{"compound": "monoclinic hafnium titanate", "space_group": "P21/m", "method": "sX-LDA", "theoretical band gap [eV]": 5.1, "experiment": "HfTiO4 (orthorhombic, Pbcn): optical gap 3.42 eV (film, as deposited, indirect allowed transition, XPS Hf:Ti 0.48:0.52, optical absorption)"}
{"compound": "tetragonal Y3NiAg2", "space_group": "P4/mmm", "method": "HSE06", "theoretical band gap [eV]": 0.0}
{"compound": "SrCaPb2TeS3", "space_group": "Pm", "method": "rev-vdW-DF2", "theoretical band gap [eV]": 1.6}
{"compound": "tetragonal GdFe2Si2", "space_group": "I4/mmm", "method": "WC", "theoretical band gap [eV]": 0.0}
{"compound": "cubic La7In", "space_group": "Fm-3m", "system": "+4.5% strain along [110], no Poisson relaxation", "method": "HISS", "theoretical band gap [eV]": 0.0}
{"compound": "monoclinic ScAg3As2O8", "space_group": "C2/m", "method": "HSE06", "theoretical band gap [eV]": 2.6}
{"compound": "tetragonal strontium aluminum tantalate", "space_group": "I4/m", "method": "PBEsol", "theoretical band gap [eV]": 3.7}
{"compound": "tetragonal lithium tetraiodoaluminate", "space_group": "I-4", "system": "(100)-plane biaxial strain: -1.5%, cell clamped out of plane", "method": "HSE06", "theoretical band gap [eV]": 4.8}
{"compound": "tetragonal Ag2CuIn", "space_group": "I4/mmm", "system": "lattice fixed to that of Pd2CuIn", "method": "HSE06", "theoretical band gap [eV]": 0.0}
{"compound": "tetragonal Cs2SeF2Cl4", "space_group": "I4/mmm", "method": "HSE06", "theoretical band gap [eV]": 3.4}
{"compound": "rhombohedral cadmium cyanamide", "space_group": "R-3m", "system": "(0001)-plane biaxial strain: +1%, cell clamped out of plane", "method": "LDA", "theoretical band gap [eV]": 2.2}
{"compound": "hexagonal CsAcSe2", "space_group": "P63/mmc", "system": "-0.8% (11-20) biaxial strain", "method": "HSE06", "theoretical band gap [eV]": 3.3}
{"compound": "BaAuO2", "space_group": "P63/mmc", "system": "+2.25% shear strain between [0001] and [11-20]", "method": "r²SCAN", "theoretical band gap [eV]": 0.0}
{"compound": "rhombohedral RbOsF6", "space_group": "R-3m", "method": "vdW-DF2", "theoretical band gap [eV]": 1.1}
{"compound": "rhombohedral Ca2PtB", "space_group": "R3m", "method": "HISS+SOC", "theoretical band gap [eV]": 0.0}
{"compound": "tetragonal BeCu2Br4", "space_group": "I-42m", "method": "HSE06", "theoretical band gap [eV]": 3.6}
{"compound": "NaCl-type cadmium sulphide", "method": "HISS", "theoretical band gap [eV]": 1.7, "experiment": "CdS (P63mc): band gap 2.58 eV (at 1.3 K)"}
{"compound": "orthorhombic AuCNS", "space_group": "Pnnm", "method": "HISS", "theoretical band gap [eV]": 2.8}
{"compound": "monoclinic Se2Te", "space_group": "C2", "method": "DD-RSH-CAM", "theoretical band gap [eV]": 1.6}
{"compound": "monoclinic Pd2PtTeS5", "space_group": "Cm", "method": "HSE06+D3(BJ)", "theoretical band gap [eV]": 0.0}
{"compound": "trigonal HgB2C8N8", "space_group": "P-3m1", "method": "rVV10", "theoretical band gap [eV]": 4.5}
{"compound": "tetragonal Sc3AlN4", "space_group": "I4/mmm", "system": "+1% (001) biaxial strain", "method": "vdW-DF-cx", "theoretical band gap [eV]": 0.3}
{"compound": "tetragonal HfCr5Ga2", "space_group": "P-4m2", "method": "HSE06", "theoretical band gap [eV]": 0.0}
{"compound": "hexagonal TaC2", "space_group": "P6/mmm", "method": "HSE06", "theoretical band gap [eV]": 0.0}